{"formula": "Fe5Co4Pt", "sg": "P4/mmm", "case": "+2.4% uniaxial strain parallel to [001]", "xc": "EAM (force field)", "remark": "doubtful: it relaxed to a cell whose proportions differ from the given one's by over 8%", "energy difference ΔE with respect to the unstrained lattice [meV/atom]": 1.736, "uniaxial stress σ (positive in tension) [GPa]": 1.990}
{"formula": "Co3CuNi4", "sg": "P4/mmm", "xc": "GGA-PBEsol", "calculated E_g [eV]": 0.00}
{"formula": "rh-In2O3", "case": "uniaxially strained by -4.5% along [1-100], zero transverse strain", "xc": "HSE", "calculated minimum vertical band gap [eV]": 2.987, "reciprocal of the direction-averaged inverse hole effective mass [m0]": 1.271, "energy difference ΔE with respect to the unstrained lattice [meV/atom]": 26.85, "uniaxial stress σ (positive in tension) [GPa]": -15.02, "measured": "unstrained In2O3 (cubic, Ia-3): band gap 2.8 eV (direct)"}
{"formula": "SnGe5S3Te3", "sg": "Cm", "xc": "PET-OMat-S (machine-learned potential)", "remark": "without LO-TO splitting", "highest phonon wavenumber at q = 0 (without LO–TO splitting) [cm-1]": 262}
{"formula": "InAl4BAs6", "sg": "P3m1", "xc": "r²SCAN", "C44 [GPa]": 38.25, "Poisson's ratio (Voigt–Reuss–Hill average)": 0.269, "Vickers hardness (empirical model) [GPa]": 6.252, "polycrystalline longitudinal elastic wave velocity v_l [km/s]": 5.561, "aggregate shear-wave velocity V_S [km/s]": 3.126, "Debye temperature from elastic constants [K]": 367.9}
{"formula": "Si", "sg": "Pm-3m", "xc": "PET-OMAD-S (machine-learned potential)", "V/N [Å^3/atom]": 15.8, "measured": "Si (Fd-3m): volume 20.02 Å³/atom (298 K, diffraction)"}
{"formula": "HgIn7", "sg": "Fm-3m", "xc": "r²SCAN", "calculated density [g/cc]": 8.030, "mean nearest-neighbor separation [Å]": 3.324, "a-axis lattice constant [Å]": 9.401, "mean bond length between the Hg site and its 12 nearest neighbours [Å]": 3.324}
{"formula": "W2PdPtNi2", "sg": "P4mm", "xc": "WC", "remark": "doubtful: it includes the strain energy of another functional's geometry", "E_form [eV atom⁻¹]": -0.04}